Relaxed structures from a DFT study of interstitial Mo in PbTiO3 (P4mm)

They can include metastable forms and reference structures, such as a clean host or a free molecule. Learned potentials proposed many of the starting structures, and made any amorphous part.

A periodic cell (MoO36Pb12Ti12, atomic moments summing to 1.8 μB), relaxed in r2SCAN with forces of up to 0.29 eV/Å left:
61
Lattice="7.6846 -3.8423 4.4826 3.8423 7.6846 -4.4826 -3.8423 7.6846 4.4826" pbc="T T T"
O 3.841 5.607 -2.602
Mo 3.837 7.671 -2.51
Ti 5.799 5.724 -2.249
O 1.882 1.921 -0.66
O 1.833 5.653 -0.501
O 5.849 5.676 -0.482
O 1.843 9.675 -0.471
Pb 0.023 3.828 0.092
Pb 7.679 3.845 0.106
Pb 0.018 7.678 0.1
Pb 7.703 7.658 0.092
Pb 3.82 11.532 0.087
Pb 0.013 11.552 0.073
Pb 3.842 3.839 0.151
Pb 3.829 7.658 0.351
O 5.734 0.011 1.628
O 7.663 1.868 1.663
O 3.861 1.957 1.718
O 1.94 3.849 1.749
O 5.798 3.842 1.744
O 0.006 5.729 1.7
O 7.683 5.787 1.698
O 5.791 7.688 1.742
O 0.002 9.637 1.695
O 3.843 9.613 1.747
O 1.957 11.522 1.698
O 2.06 0.002 1.844
O 3.851 5.74 1.8
O 1.877 7.683 1.775
O 0.002 2.049 1.874
O 9.454 3.841 1.888
Ti 5.778 1.914 2.149
Ti 5.777 9.62 2.073
Ti 9.558 1.874 2.218
Ti 1.899 5.748 2.196
Ti 5.804 5.749 2.183
Ti 9.568 5.798 2.247
Ti 1.899 9.64 2.158
Ti 1.96 1.952 2.262
O 5.801 -1.971 3.798
O -1.98 5.816 3.836
O 5.853 9.691 3.847
O 5.825 1.866 3.913
O 5.847 5.778 3.945
O 1.892 9.662 3.923
O 1.96 1.938 4.024
O 1.868 5.782 3.957
Pb 3.858 3.852 4.511
Pb 3.835 7.711 4.545
Pb -0.023 7.717 4.563
O 3.837 5.789 6.043
O 3.865 1.915 6.061
O 5.796 3.847 6.085
O 1.899 3.854 6.051
O -0.003 5.746 6.131
O 5.727 7.681 6.116
O 5.731 0.002 6.17
Ti 5.782 1.899 6.548
Ti 1.893 5.79 6.508
Ti 5.781 5.8 6.531
Pb 3.835 3.87 8.184

A periodic cell (MoO36Pb12Ti12, charge +1, atomic moments summing to 2.7 μB), relaxed in r2SCAN:
61
Lattice="7.6846 -3.8423 4.4826 3.8423 7.6846 -4.4826 -3.8423 7.6846 4.4826" pbc="T T T"
O 3.837 5.614 -2.615
Mo 3.841 7.676 -2.508
Ti 5.806 5.712 -2.28
O 1.869 1.91 -0.639
O 1.823 5.666 -0.513
O 5.859 5.668 -0.517
O 1.833 9.678 -0.499
Pb 0.021 3.838 0.089
Pb 7.667 3.845 0.091
Pb 3.853 3.85 0.132
Pb 0.016 7.675 0.102
Pb 7.689 7.664 0.087
Pb 0.01 11.549 0.063
Pb 3.827 11.514 0.081
Pb 3.828 7.648 0.352
O 5.741 0.011 1.65
O 7.657 1.875 1.671
O 3.866 1.956 1.702
O 5.786 3.846 1.739
O 1.955 3.861 1.741
O 0.009 5.751 1.726
O 3.855 5.77 1.749
O 7.677 5.795 1.694
O 1.919 7.679 1.728
O 5.767 7.679 1.704
O 0.004 9.613 1.705
O 3.84 9.587 1.696
O 1.957 11.508 1.682
O 2.062 0.003 1.853
O 0.009 2.053 1.871
O 9.461 3.843 1.871
Ti 1.897 9.636 2.146
Ti 5.764 9.604 2.076
Ti 5.774 1.922 2.159
Ti 9.547 1.873 2.208
Ti 1.977 1.965 2.247
Ti 1.901 5.742 2.191
Ti 5.807 5.739 2.18
Ti 9.563 5.805 2.224
O 5.801 -1.964 3.824
O 5.839 9.678 3.845
O 5.805 1.892 3.926
O -1.982 5.808 3.869
O 5.826 5.767 3.944
O 1.913 9.641 3.909
O 1.994 1.968 4.009
O 1.904 5.774 3.954
Pb 3.864 3.849 4.498
Pb -0.013 7.724 4.56
Pb 3.821 7.707 4.561
O 3.851 1.948 6.148
O 1.937 3.845 6.143
O 0.002 5.733 6.125
O 3.834 5.741 6.133
O 5.718 7.677 6.128
O 5.726 0.014 6.173
O 5.748 3.846 6.164
Ti 1.879 5.803 6.531
Ti 5.791 1.893 6.582
Ti 5.793 5.811 6.551
Pb 3.831 3.888 8.102

A periodic cell (MoO36Pb12Ti12, charge +5, atomic moments summing to 0.9 μB), relaxed in r2SCAN with forces of up to 0.57 eV/Å left:
61
Lattice="7.6846 -3.8423 4.4826 3.8423 7.6846 -4.4826 -3.8423 7.6846 4.4826" pbc="T T T"
O 3.905 5.786 -2.896
Ti 5.695 5.723 -2.197
O 2.012 5.808 -0.671
O 2.015 9.547 -0.725
O 5.618 5.738 -0.433
Pb 0.09 3.829 -0.034
Pb 0.03 11.534 -0.011
Pb 7.684 3.836 0.113
Pb 7.548 7.523 0.081
Pb 3.829 7.675 0.095
Pb 3.783 11.514 0.117
Pb 3.865 3.821 0.171
O 0.075 1.849 1.544
O 0.108 5.929 1.536
O 0.082 9.413 1.575
O 1.876 3.801 1.738
O 9.567 3.822 1.678
O 5.738 7.675 1.696
O 1.959 -0.023 1.806
O 7.671 1.913 1.783
O 3.787 5.808 1.841
O 7.665 5.767 1.76
O 3.738 9.502 1.828
O 1.849 11.527 1.795
O 5.779 -0.034 1.863
O 3.827 1.895 1.876
O 5.724 3.862 1.935
Ti 9.7 1.921 2.047
Ti 9.708 5.741 1.986
Ti 5.727 5.816 2.236
Ti 5.683 9.56 2.203
Ti 1.851 1.909 2.253
Ti 5.791 1.951 2.278
Ti 1.954 5.652 2.265
O 1.651 7.663 2.252
Ti 1.927 9.691 2.321
Mo -0.327 7.632 2.494
O -1.602 6.265 3.393
O -1.622 9.056 3.422
Pb 7.901 3.909 3.817
O 5.787 -1.969 4.014
O 1.73 1.954 4.01
O 1.853 5.531 4.027
O 5.801 5.942 4.022
O 5.733 9.503 3.965
O 5.831 1.807 4.055
O 1.905 9.748 4.097
Pb -3.67 7.651 4.424
Pb 3.602 3.81 4.475
Pb 3.71 7.813 4.546
Pb 0.088 7.673 5.124
O 5.902 3.844 5.695
O 5.877 -0.011 6.111
Ti 5.631 1.818 6.153
O 3.798 1.898 6.194
O 3.806 5.68 6.2
Ti 5.649 5.834 6.202
O 5.833 7.671 6.166
O 1.837 3.779 6.258
O -0.038 5.748 6.36
Ti 1.912 5.657 6.744

A periodic cell (MoO69Pb23Ti23, atomic moments summing to 1.8 μB), relaxed in r2SCAN with forces of up to 0.13 eV/Å left:
116
Lattice="-11.5269 3.8423 0 0 -11.5269 4.4826 -3.8423 7.6846 8.9651" pbc="T T T"
O -3.859 -1.962 1.66
O -9.574 -0.019 1.66
O -5.74 -0.008 1.669
O -7.665 1.884 1.654
O -3.866 1.959 1.657
O -9.464 3.836 1.836
O -2.073 -0.002 1.853
O -11.529 1.77 1.856
Mo -11.531 3.837 1.936
Ti -9.602 -1.911 2.11
Ti -5.755 -1.926 2.125
Ti -5.768 1.916 2.124
Ti -1.962 -1.96 2.223
Ti -9.569 1.881 2.214
Ti -1.959 1.956 2.211
O -9.649 -5.799 3.787
O -5.788 -5.786 3.874
O -1.907 -5.769 3.884
O -9.617 -1.929 3.871
O -5.744 -1.928 3.886
O -5.772 1.912 3.886
O -2.002 -2.001 3.985
O -9.531 1.845 3.975
O -1.992 1.99 3.973
O -9.542 5.821 3.97
Pb -3.861 3.825 4.542
Pb -7.67 -7.685 4.569
Pb -3.848 -7.684 4.578
Pb -3.856 -3.856 4.593
Pb -11.522 -3.822 4.562
Pb -7.68 -3.844 4.573
Pb -11.533 -0.011 4.598
Pb -7.674 -0.014 4.578
Pb -3.851 -0.007 4.601
Pb -7.7 3.819 4.577
Pb -11.533 3.839 4.799
O -5.795 -7.685 6.142
O -1.949 -7.672 6.13
O -7.675 -5.733 6.125
O -9.575 -3.829 6.134
O -5.787 3.834 6.15
O -3.859 -5.774 6.168
O -1.938 -3.864 6.192
O -5.767 -3.841 6.172
O -11.527 -1.935 6.151
O -7.676 -1.918 6.154
O -3.853 -1.939 6.194
O -9.595 -0.019 6.173
O -5.747 -0.001 6.17
O -11.528 1.883 6.223
O -7.676 1.896 6.178
O -3.857 1.944 6.179
O -13.483 3.842 6.229
O -9.579 3.838 6.222
O -11.527 5.791 6.223
O -7.685 5.767 6.159
O -13.458 7.683 6.156
O -11.529 -5.625 6.315
Ti -5.783 5.748 6.535
Ti -5.781 -5.771 6.607
Ti -1.926 -5.786 6.612
Ti -9.6 -1.934 6.608
Ti -5.773 -1.922 6.621
Ti -1.941 -1.945 6.635
Ti -9.584 1.894 6.629
Ti -5.766 1.918 6.623
Ti -13.474 5.785 6.633
Ti -9.584 5.789 6.627
Ti -9.573 -5.732 6.691
O -5.705 5.82 8.301
O -13.506 9.653 8.298
O -5.804 -5.789 8.368
O -13.434 -1.967 8.372
O -9.61 -1.944 8.367
O -5.787 -1.91 8.381
O -13.452 1.909 8.392
O -9.581 1.9 8.387
O -5.76 1.932 8.382
O -13.476 5.805 8.391
O -9.576 5.795 8.386
Pb -7.694 -3.834 9.023
Pb -3.848 -3.847 8.966
Pb -11.516 -0.007 9.01
Pb -7.704 0.02 9.041
Pb -3.839 0.022 9.012
Pb -11.498 3.865 9.045
Pb -11.514 -3.856 9.058
Pb -7.686 3.838 9.067
Pb -3.845 3.835 9.064
Pb -11.522 7.684 9.061
Pb -7.703 7.687 9.064
O -3.847 -5.781 10.546
O -5.785 -3.841 10.541
O -3.843 -1.889 10.521
O -13.423 -0.005 10.531
O -11.521 -1.94 10.622
O -7.695 -1.9 10.621
O -9.626 -0.005 10.626
O -5.767 0.015 10.609
O -11.519 1.924 10.592
O -7.695 1.902 10.641
O -3.843 1.924 10.633
O -9.614 3.831 10.628
O -5.797 3.82 10.633
O -13.435 3.857 10.591
O -11.514 5.756 10.625
O -9.585 -3.832 10.657
Ti -13.435 -1.941 11.014
Ti -5.783 -1.89 10.996
Ti -13.427 1.945 10.984
Ti -9.607 -1.916 11.086
Ti -9.606 1.914 11.078
Ti -5.765 1.928 11.088
Pb -3.845 -3.824 12.636
O -5.711 -1.96 12.763
O -9.606 -1.916 12.847

A periodic cell (MoO69Pb23Ti23, charge +1, atomic moments summing to 2.6 μB), relaxed in r2SCAN:
116
Lattice="-11.5269 3.8423 0 0 -11.5269 4.4826 -3.8423 7.6846 8.9651" pbc="T T T"
O -3.868 -1.967 1.654
O -9.572 -0.022 1.659
O -5.743 -0.009 1.677
O -7.662 1.885 1.657
O -3.871 1.96 1.654
O -2.071 -0.002 1.841
O -11.531 1.775 1.847
O -9.465 3.843 1.84
Mo -11.531 3.84 1.951
Ti -9.603 -1.908 2.122
Ti -5.76 -1.928 2.13
Ti -5.767 1.92 2.131
Ti -1.975 -1.969 2.201
Ti -9.561 1.875 2.198
Ti -1.973 1.966 2.196
O -9.657 -5.804 3.824
O -5.779 -5.78 3.887
O -1.911 -5.758 3.891
O -9.617 -1.918 3.883
O -5.747 -1.928 3.892
O -5.764 1.916 3.894
O -2.011 -2.002 3.96
O -9.526 1.843 3.957
O -2.009 1.997 3.955
O -9.532 5.843 3.954
Pb -7.656 -7.677 4.579
Pb -3.86 -7.665 4.589
Pb -3.86 -3.85 4.596
Pb -11.527 -3.805 4.568
Pb -7.665 -3.825 4.587
Pb -11.538 -0.013 4.591
Pb -7.674 -0.017 4.583
Pb -3.86 -0.016 4.589
Pb -7.699 3.813 4.571
Pb -3.86 3.82 4.56
Pb -11.539 3.831 4.832
O -1.958 -7.662 6.141
O -7.665 -5.72 6.141
O -9.574 -3.817 6.138
O -5.792 -7.675 6.167
O -3.857 -5.759 6.186
O -1.93 -3.855 6.202
O -5.762 -3.831 6.192
O -11.531 -1.931 6.167
O -7.678 -1.91 6.178
O -3.851 -1.925 6.208
O -9.61 -0.011 6.179
O -5.755 -0.004 6.182
O -11.534 1.911 6.195
O -7.681 1.909 6.186
O -3.853 1.924 6.182
O -13.458 3.835 6.198
O -9.607 3.837 6.184
O -5.774 3.828 6.162
O -11.535 5.763 6.186
O -7.692 5.764 6.169
O -13.456 7.676 6.171
O -11.53 -5.622 6.318
Ti -5.774 -5.762 6.634
Ti -1.927 -5.779 6.629
Ti -1.951 -1.952 6.646
Ti -9.605 -1.927 6.62
Ti -5.774 -1.917 6.648
Ti -9.584 1.889 6.623
Ti -5.766 1.909 6.63
Ti -5.795 5.73 6.561
Ti -13.482 5.777 6.63
Ti -9.591 5.79 6.618
Ti -9.561 -5.714 6.677
O -5.711 5.811 8.326
O -13.502 9.653 8.329
O -5.791 -5.77 8.399
O -13.448 -1.952 8.392
O -9.614 -1.942 8.381
O -5.774 -1.918 8.412
O -13.463 1.899 8.405
O -9.597 1.892 8.381
O -5.753 1.916 8.388
O -13.483 5.779 8.386
O -9.593 5.782 8.375
Pb -11.516 -3.858 9.048
Pb -7.697 -3.834 9.044
Pb -3.847 -3.848 8.966
Pb -11.513 -0.008 9.037
Pb -7.711 0.024 9.045
Pb -3.845 0.027 9.039
Pb -11.5 3.864 9.05
Pb -7.696 3.831 9.066
Pb -3.845 3.827 9.059
Pb -11.515 7.68 9.068
Pb -7.717 7.686 9.06
O -3.846 -5.745 10.632
O -5.744 -3.844 10.632
O -11.524 -1.928 10.633
O -7.699 -1.911 10.64
O -3.845 -1.941 10.617
O -13.472 -0.005 10.623
O -9.623 -0.005 10.636
O -5.762 0.013 10.627
O -11.521 1.913 10.614
O -7.696 1.899 10.644
O -3.843 1.924 10.643
O -9.618 3.826 10.632
O -5.802 3.817 10.626
O -13.447 3.854 10.614
O -11.518 5.749 10.632
O -9.605 -3.835 10.662
Ti -13.419 -1.953 11.046
Ti -5.8 -1.875 11.027
Ti -13.413 1.96 11.02
Ti -9.611 -1.914 11.097
Ti -9.602 1.915 11.092
Ti -5.766 1.933 11.095
Pb -3.851 -3.816 12.56
O -5.708 -1.963 12.794
O -9.612 -1.914 12.856

A periodic cell (MoO69Pb23Ti23, charge +5, atomic moments summing to 0.9 μB), relaxed in r2SCAN:
116
Lattice="-11.5269 3.8423 0 0 -11.5269 4.4826 -3.8423 7.6846 8.9651" pbc="T T T"
Pb -0.039 -0.022 0.082
O -9.633 -0.019 1.646
O -7.657 1.923 1.602
O -3.825 -1.927 1.72
O -5.754 0.002 1.659
O -1.916 -0.006 1.673
O -3.82 1.928 1.65
O -9.602 3.853 1.662
O -11.548 1.891 1.754
O -1.883 -3.857 1.863
Ti -9.549 -1.966 2.013
Ti -9.55 1.947 2.023
Ti -5.768 -1.89 2.084
Ti -5.746 1.935 2.052
Ti -1.909 1.909 2.114
Ti -1.938 -1.879 2.198
Pb -11.353 0.025 3.738
O -9.55 -1.876 3.774
O -9.556 1.838 3.791
O -5.763 1.918 3.831
O -9.661 -5.723 3.929
O -5.756 -5.689 3.914
O -5.829 -1.881 3.857
O -1.898 1.896 3.873
O -9.65 5.77 3.87
O -1.911 -5.904 3.968
O -1.92 -1.78 3.978
Pb -3.945 -7.829 4.43
Pb -4.071 -3.787 4.382
Pb -3.927 0.16 4.444
Pb -11.474 -3.934 4.473
Pb -7.73 -3.811 4.532
Pb -7.602 0.022 4.464
Pb -7.648 3.853 4.537
Pb -11.442 3.965 4.465
Pb -7.686 -7.652 4.558
Pb -3.882 3.842 4.572
O -1.785 -3.826 5.629
O -11.445 -1.741 6.017
O -11.447 1.76 6.034
O -5.759 -7.668 6.092
Ti -2.062 -5.85 6.131
O -11.531 -5.767 6.139
O -7.71 -5.752 6.127
O -3.884 -5.684 6.083
O -5.832 -3.797 6.116
O -3.88 -1.947 6.098
O -5.739 0.013 6.109
O -3.827 1.94 6.117
O -9.644 3.831 6.147
O -5.751 3.817 6.114
O -1.892 -7.684 6.155
O -9.644 -3.826 6.151
O -7.74 -1.806 6.177
Ti -2.043 -1.801 6.168
O -7.704 1.855 6.181
O -13.408 3.871 6.173
O -7.676 5.72 6.164
O -11.511 5.779 6.154
O -13.436 7.722 6.171
Ti -9.622 -5.766 6.585
Ti -5.815 -5.747 6.554
Ti -5.803 -1.897 6.598
O -9.874 0.007 6.619
Ti -5.746 1.907 6.616
Ti -9.581 5.737 6.643
Ti -13.428 5.808 6.608
Ti -5.75 5.765 6.595
Ti -9.551 -1.999 6.697
Ti -9.523 2.003 6.687
Mo -11.848 0.004 6.888
O -13.162 -1.363 7.829
O -13.16 1.388 7.857
O -5.785 -5.794 8.313
O -5.773 -1.898 8.351
O -5.734 1.884 8.374
O -9.536 2.102 8.447
O -9.585 5.69 8.404
O -5.732 5.742 8.353
O -13.462 5.784 8.367
O -9.574 -2.096 8.458
O -13.518 9.575 8.472
Pb -7.643 -3.892 9.04
Pb -3.739 -3.862 8.951
Pb -3.889 0.03 9.032
Pb -11.48 3.815 8.996
Pb -3.869 3.834 9.029
Pb -7.644 7.645 9.036
Pb -11.504 7.666 8.999
Pb -11.486 -3.85 9.058
Pb -7.653 -0.022 9.071
Pb -7.635 3.856 9.083
Pb -11.393 -0.041 9.53
O -11.503 5.746 10.548
O -3.802 -5.757 10.601
O -5.747 -3.869 10.631
O -3.792 -1.962 10.577
O -5.735 -0.022 10.607
O -13.426 3.786 10.595
O -9.595 -3.88 10.696
O -11.511 -1.929 10.745
O -7.653 -1.939 10.67
O -13.392 -0.02 10.663
O -11.511 1.898 10.689
O -7.653 1.905 10.695
O -3.849 1.893 10.668
O -9.588 3.849 10.68
O -9.552 -0.019 10.761
Ti -9.522 -2.024 11.139
Ti -5.723 -1.971 11.057
Ti -13.47 1.93 11.138
Ti -5.767 1.874 11.149
Ti -9.556 1.983 11.119
Ti -13.485 -1.951 11.2
O -5.704 -1.927 12.818
O -9.514 -1.975 12.903

A periodic cell (MoO36Pb12Ti12, charge +6), relaxed in HSE06 with forces of up to 0.19 eV/Å left:
61
Lattice="7.6846 -3.8423 4.4826 3.8423 7.6846 -4.4826 -3.8423 7.6846 4.4826" pbc="T T T"
O 3.9 5.789 -2.886
Ti 5.685 5.724 -2.198
O 2.008 5.804 -0.685
O 2.017 9.544 -0.744
O 5.611 5.744 -0.466
Pb 0.068 3.774 -0.041
Pb 0.005 11.575 -0.002
Pb 7.538 7.501 0.094
Pb 3.862 7.674 0.105
Pb 3.783 11.515 0.132
Pb 3.881 3.827 0.198
Pb 7.7 3.844 0.154
O 0.074 1.845 1.542
O 0.1 6.018 1.526
O 0.096 9.34 1.584
O 1.846 3.807 1.722
O 9.57 3.818 1.682
O 5.737 7.669 1.7
O 1.956 -0.02 1.804
O 5.763 -0.028 1.841
O 7.655 1.91 1.799
O 7.659 5.771 1.766
O 3.737 9.49 1.845
O 1.827 11.527 1.795
O 3.822 1.906 1.865
O 3.782 5.819 1.866
O 5.726 3.864 1.964
Ti 9.71 5.735 2.014
Ti 9.698 1.918 2.077
Ti 5.686 9.559 2.213
Ti 1.843 1.913 2.251
Ti 5.786 1.958 2.302
Ti 1.973 5.62 2.261
Ti 5.73 5.817 2.27
Ti 1.959 9.733 2.327
O 1.597 7.668 2.428
Mo -0.297 7.646 2.475
O -1.527 6.313 3.316
O -1.579 9.017 3.346
Pb 7.896 3.899 3.779
O 5.746 9.503 3.935
O 5.795 -1.979 3.969
O 1.722 1.954 3.977
O 1.842 5.476 3.98
O 5.815 5.931 4.025
O 5.83 1.815 4.053
O 1.91 9.801 4.064
Pb 3.591 3.792 4.493
Pb -3.7 7.649 4.462
Pb 3.681 7.835 4.577
Pb 0.059 7.68 5.17
O 5.957 3.846 5.679
O 5.9 -0.004 6.103
Ti 5.626 1.802 6.121
O 3.817 1.892 6.198
O 3.803 5.688 6.191
Ti 5.62 5.835 6.174
O 5.848 7.656 6.162
O 1.84 3.774 6.251
O -0.048 5.745 6.332
Ti 1.898 5.65 6.735

A periodic cell (MoO36Pb12Ti12, charge +5, net moment 1 μB), relaxed in HSE06 with forces of up to 0.13 eV/Å left:
61
Lattice="7.6846 -3.8423 4.4826 3.8423 7.6846 -4.4826 -3.8423 7.6846 4.4826" pbc="T T T"
O 3.898 5.785 -2.883
Ti 5.694 5.722 -2.204
O 2.003 5.804 -0.688
O 2.002 9.547 -0.744
O 5.62 5.742 -0.474
Pb 0.082 3.817 0.005
Pb 0.017 11.546 0.03
Pb 7.689 3.835 0.15
Pb 7.553 7.52 0.099
Pb 3.851 7.672 0.122
Pb 3.88 3.818 0.206
Pb 3.787 11.518 0.152
O 0.113 5.936 1.545
O 0.071 1.853 1.562
O 0.075 9.405 1.584
O 1.876 3.799 1.732
O 9.564 3.821 1.685
O 5.736 7.672 1.692
O 1.959 -0.022 1.794
O 5.773 -0.03 1.848
O 7.661 1.911 1.787
O 3.791 5.809 1.84
O 7.66 5.767 1.756
O 3.739 9.502 1.821
O 1.847 11.529 1.784
O 3.833 1.897 1.865
O 5.733 3.858 1.943
Ti 9.704 5.736 2.009
Ti 9.693 1.924 2.074
Ti 5.682 9.563 2.204
Ti 1.853 1.909 2.253
Ti 5.791 1.95 2.301
Ti 1.964 5.648 2.262
Ti 5.728 5.814 2.253
O 1.634 7.659 2.257
Ti 1.93 9.695 2.31
Mo -0.322 7.624 2.482
O -1.599 6.27 3.364
O -1.624 9.054 3.4
Pb 7.894 3.918 3.828
O 5.734 9.512 3.925
O 5.795 -1.984 3.973
O 5.839 1.824 4.043
O 1.736 1.944 3.977
O 1.865 5.515 3.989
O 5.801 5.925 3.999
O 1.912 9.768 4.047
Pb 3.607 3.814 4.497
Pb -3.68 7.653 4.462
Pb 3.7 7.819 4.582
Pb 0.08 7.68 5.145
O 5.913 3.847 5.7
O 5.871 -0.01 6.098
Ti 5.626 1.815 6.166
O 3.805 1.892 6.179
O 1.844 3.781 6.245
O 3.805 5.689 6.187
Ti 5.642 5.833 6.226
O 5.83 7.668 6.153
O -0.037 5.749 6.334
Ti 1.91 5.659 6.74

A periodic cell (MoO36Pb12Ti12, charge +3, net moment 1 μB), relaxed in HSE06 with forces of up to 0.12 eV/Å left:
61
Lattice="7.6846 -3.8423 4.4826 3.8423 7.6846 -4.4826 -3.8423 7.6846 4.4826" pbc="T T T"
O 3.898 5.771 -2.866
Ti 5.71 5.718 -2.186
O 1.989 9.545 -0.755
O 1.987 5.802 -0.699
O 5.614 5.731 -0.458
Pb 0.079 3.843 0.041
Pb 7.675 3.827 0.143
Pb 7.602 7.582 0.13
Pb 0.03 11.522 0.056
Pb 3.853 3.823 0.229
Pb 3.832 7.682 0.161
Pb 3.787 11.514 0.194
O 0.091 5.817 1.528
O 0.084 9.503 1.521
O 0.068 1.86 1.582
O 7.677 1.923 1.746
O 1.907 3.79 1.746
O 9.575 3.819 1.666
O 7.664 5.758 1.721
O 5.732 7.675 1.673
O 1.953 -0.028 1.808
O 3.772 5.799 1.818
O 3.746 9.523 1.81
O 1.879 11.535 1.794
O 5.81 -0.037 1.86
O 3.837 1.888 1.879
O 5.738 3.856 1.897
Ti 9.686 5.749 1.994
Ti 9.682 1.912 2.06
O 1.674 7.672 2.129
Ti 5.711 5.805 2.203
Ti 5.714 9.569 2.188
Ti 1.861 1.91 2.257
Ti 5.792 1.936 2.264
Ti 1.887 5.703 2.268
Ti 1.893 9.646 2.315
Mo -0.39 7.654 2.493
O -1.641 6.215 3.452
O -1.629 9.117 3.468
Pb 7.88 3.917 3.932
O 5.795 5.918 3.939
O 5.751 9.521 3.912
O 5.823 -1.993 3.981
O 5.856 1.833 3.989
O 1.733 1.939 3.981
O 1.853 5.553 3.998
O 1.902 9.736 4.055
Pb 3.615 3.825 4.49
Pb -3.684 7.643 4.511
Pb 3.752 7.773 4.603
Pb 0.105 7.653 5.122
O 5.783 3.844 5.676
O 5.836 -0.009 6.073
O 3.807 1.891 6.147
O 5.805 7.662 6.12
Ti 5.702 1.887 6.223
O 1.854 3.789 6.242
O 3.813 5.689 6.173
Ti 5.698 5.772 6.257
O -0.021 5.745 6.372
Ti 1.944 5.672 6.745

A periodic cell (MoO36Pb12Ti12, charge +2, net moment 4 μB), relaxed in HSE06:
61
Lattice="7.6846 -3.8423 4.4826 3.8423 7.6846 -4.4826 -3.8423 7.6846 4.4826" pbc="T T T"
O 3.84 5.656 -2.627
Mo 3.843 7.676 -2.555
Ti 5.852 5.671 -2.281
O 1.869 1.898 -0.663
O 1.809 5.65 -0.552
O 5.882 5.653 -0.563
O 1.819 9.697 -0.53
Pb 0.006 3.825 0.131
Pb 7.686 3.844 0.129
Pb 3.873 3.869 0.143
Pb 0.014 7.674 0.135
Pb 7.671 7.687 0.114
Pb 3.85 11.5 0.104
Pb 0.003 11.573 0.102
Pb 3.829 7.654 0.363
O 5.743 0.013 1.649
O 3.86 1.949 1.702
O 7.665 1.883 1.682
O 5.782 3.843 1.734
O 1.948 3.857 1.744
O 0.006 5.744 1.727
O 3.849 5.767 1.736
O 7.676 5.785 1.71
O 1.918 7.678 1.723
O 5.764 7.674 1.693
O 0.004 9.62 1.71
O 3.84 9.588 1.684
O 1.955 11.515 1.69
O 2.021 0.006 1.838
O 0.002 2.011 1.862
O 9.505 3.842 1.864
Ti 5.759 9.597 2.097
Ti 9.508 1.832 2.216
Ti 5.772 1.923 2.167
Ti 2.015 2.008 2.238
Ti 5.789 5.738 2.191
Ti 1.898 5.754 2.198
Ti 9.514 5.845 2.239
Ti 1.899 9.624 2.158
O 5.812 -1.961 3.793
O 5.825 9.667 3.825
O 5.794 1.891 3.891
O -1.972 5.803 3.851
O 1.909 5.774 3.923
O 5.809 5.764 3.914
O 1.919 9.638 3.88
O 2.019 1.986 3.956
Pb 3.87 3.853 4.527
Pb -0.029 7.721 4.585
Pb 3.809 7.693 4.571
O 0.005 5.743 6.132
O 3.839 5.736 6.146
O 5.726 7.68 6.142
O 5.733 0.004 6.184
O 3.851 1.944 6.168
O 1.945 3.843 6.156
O 5.746 3.842 6.179
Ti 1.889 5.814 6.542
Ti 5.796 1.898 6.607
Ti 5.807 5.803 6.569
Pb 3.819 3.906 8.074

A periodic cell (MoO36Pb12Ti12, charge +1, net moment 3 μB), relaxed in HSE06 with forces of up to 0.16 eV/Å left:
61
Lattice="7.6846 -3.8423 4.4826 3.8423 7.6846 -4.4826 -3.8423 7.6846 4.4826" pbc="T T T"
O 3.837 5.615 -2.607
Mo 3.837 7.675 -2.498
Ti 5.794 5.726 -2.273
O 1.855 1.895 -0.672
O 1.821 5.665 -0.545
O 5.866 5.669 -0.548
O 1.83 9.683 -0.526
Pb 0.024 3.846 0.13
Pb 7.66 3.85 0.131
Pb 0.023 7.676 0.13
Pb 7.688 7.667 0.118
Pb 0.014 11.541 0.105
Pb 3.827 11.514 0.113
Pb 3.851 3.857 0.162
Pb 3.827 7.654 0.387
O 5.739 0.004 1.648
O 7.659 1.873 1.667
O 3.866 1.957 1.698
O 5.789 3.848 1.733
O 1.956 3.862 1.735
O 0.006 5.748 1.723
O 3.858 5.774 1.741
O 7.678 5.798 1.693
O 1.917 7.681 1.72
O 5.767 7.683 1.697
O 0 9.616 1.706
O 3.843 9.588 1.694
O 1.958 11.512 1.681
O 2.055 0.005 1.862
O 0.007 2.051 1.881
O 9.461 3.842 1.883
Ti 5.764 9.604 2.083
Ti 5.775 1.921 2.159
Ti 9.561 1.884 2.211
Ti 1.966 1.956 2.246
Ti 1.902 5.741 2.191
Ti 5.811 5.741 2.18
Ti 9.572 5.793 2.232
Ti 1.897 9.641 2.152
O 5.811 -1.975 3.794
O -1.993 5.815 3.836
O 5.851 9.687 3.814
O 5.805 1.892 3.887
O 1.901 5.768 3.916
O 5.83 5.764 3.906
O 1.911 9.646 3.876
O 2.001 1.975 3.972
Pb 3.862 3.845 4.516
Pb -0.011 7.722 4.604
Pb 3.826 7.706 4.59
O 3.85 1.951 6.146
O 1.941 3.841 6.137
O 0.003 5.736 6.128
O 3.83 5.733 6.126
O 5.719 7.672 6.129
O 5.73 0.011 6.171
O 5.744 3.841 6.156
Ti 1.876 5.798 6.539
Ti 5.789 1.887 6.586
Ti 5.79 5.807 6.556
Pb 3.831 3.888 8.108
